Within DFT-r2SCAN, ReWSe4 in P-6m2, No. 187 is found to have a magnetic moment of 0.16 μB per atom.
Within SevenNet-0 (machine-learned potential), Mg2SnGeO6 in R3, No. 146 is found to have a formation energy of -2.13 eV per atom.
Within DFT-PBEsol, NbWO4 in Cmmm, No. 65 is found to have a lattice constant a of 6.982 Å, a lattice constant b of 7.042 Å, a lattice constant c of 2.765 Å, a density of 8.323 g/cm³, a mean distance to the nearest neighbour of 1.992 Å and a shortest distance from O to its first shell of neighbours of 1.957 Å.
Within DFT-PBE, VAl3O6 in R3 (remark: doubtful: the gap is so narrow that the bands may be crossed or inverted) is found to have a calculated band gap of 0.10 eV.
Within DFT-r2SCAN, Ta3VO10 in Pm, No. 6 (under 15 GPa) is found to have a hole mass (harmonic mean over directions) of 2.122 m_e.
When unstrained MnSi (cubic B20, P213) is measured, the saturation moment per atom is 0.2 μB (single crystal, SQUID magnetometry). B20 MnSi in P213 (+3% biaxial strain in the (111) plane) was studied in rSCAN, where its magnetic moment equals 1.03 μB per atom.
Within rev-vdW-DF2, Mo2S2SeTe in P3m1, No. 156 is found to have a formation energy of -0.71 eV per atom.
Pb2SnTiO6 in P4/mmm, No. 123 was studied in DFT-HSE06, where its calculated band gap equals 3.39 eV.
YAl4BN6 in P3m1 (at 3 GPa) was studied in DFT (LDA) (remark: doubtful), where its hole mass (harmonic mean over directions) equals 1.030 m_e.
LiIn in Fd-3m was studied in DFT-PBEsol, where its formation energy equals -0.30 eV per atom.
Within LAK, CoRu2O4 in Fd-3m, No. 227 (remark: doubtful) is found to have a density of states within about 0.4 eV of the Fermi level of 1.166 states/eV per atom.
Within DFT-r2SCAN, Cd2Zn2S3Se in P3m1, No. 156 is found to have a formation energy of -0.83 eV per atom.